Simulation summary

DFT-PBEsol run on GaPtMn in P6₃/mmc, no. 194, ε_[1-100] = -1%, uniaxial finished: unit-cell parameter a = 4.270 angstrom, lattice constant c = 5.342 angstrom, mass density = 12.49 g/cc, mean nearest-neighbour distance = 2.536 angstrom, shortest Mn–neighbor distance in the first coordination shell = 2.671 angstrom, distance from manganese to the furthest atom in its first coordination sphere = 2.828 angstrom; vs experimental value: unstrained GaPtMn (P63/mmc): a = 4.334, c = 5.583 Å (single crystal, 300 K, single-crystal X-ray diffraction)
rVV10 run on Ge2C3 in R3m, at 8 GPa finished: unit-cell parameter a = 2.869 angstrom, lattice constant c = 45.63 angstrom, mass density = 5.551 g/cc, mean nearest-neighbour distance = 1.786 angstrom, shortest Ge–neighbor distance in the first coordination shell = 1.854 angstrom, distance from germanium to the furthest atom in its first coordination sphere = 2.512 angstrom